According to SCAN+rVV10, Pd₅Pb (R32, no. 155) has a mean atomic volume of 15.9 Å3/atom. At the r2SCAN+SOC level, SrMg₂Bi₂ (P-3m1, no. 164) shows a mean atomic volume of 32.0 Å3/atom. According to GGA-PBEsol, Ca₄LaB₃O₁₀ (Cm, no. 8) has a mean atomic volume of 12.7 Å3/atom. As measured, it has a volume of 13.01 Å³/atom (diffraction). At the HSE level, BaAg₂SnTe₄ (I222, no. 23) shows a mean atomic volume of 35.0 Å3/atom. At the PET-MAD-S 1.6 (machine-learned potential) level, Sn5GeSi4 (Imm2) shows a mean atomic volume of 27.5 Å3/atom. At the r²SCAN level, RbAsTe₂ (R3m, no. 160) shows a mean atomic volume of 34.1 Å3/atom. According to r2SCAN+SOC, TiMo₂SiC₂ (P6₃/mmc, no. 194) has a mean atomic volume of 11.7 Å3/atom. According to HSE03, Ti₂N (P-3m1, no. 164) has a mean atomic volume of 12.2 Å3/atom. When Ti2N (I41/amd) is measured, the volume is 12.58 Å³/atom (diffraction). According to GGA-PBEsol, rock salt AgI has a mean atomic volume of 26.8 Å3/atom. When AgI (P6mm) is measured, the volume is 34.45 Å³/atom (diffraction). At the HSE level, Ni₂CuGa (I4/mmm, no. 139) shows a mean atomic volume of 11.5 Å3/atom. According to DFT-LDA, Cs₂AgRhCl₆ (Fm-3m, no. 225) has a mean atomic volume of 23.8 Å3/atom. At the HSE level, La₂YO₃ (C2/m, no. 12) shows a mean atomic volume of 15.8 Å3/atom. At the DFT-LDA level, Zr₂Ni₂Sn (Cmmm, no. 65) shows a mean atomic volume of 16.7 Å3/atom. In experiments on Zr2Ni2Sn (P4/mbm), the volume is 17.05 Å³/atom (diffraction). At the GGA-PBEsol level, In₄PN₂Sb (P-4m2, no. 115) shows a mean atomic volume of 21.8 Å3/atom. According to r²SCAN, ScTiNi₄Al₂ (P4/mmm, no. 123) has a mean atomic volume of 13.0 Å3/atom. At the optB88-vdW level, SnGeBi₂S₅ (R3m, no. 160) shows a mean atomic volume of 26.0 Å3/atom.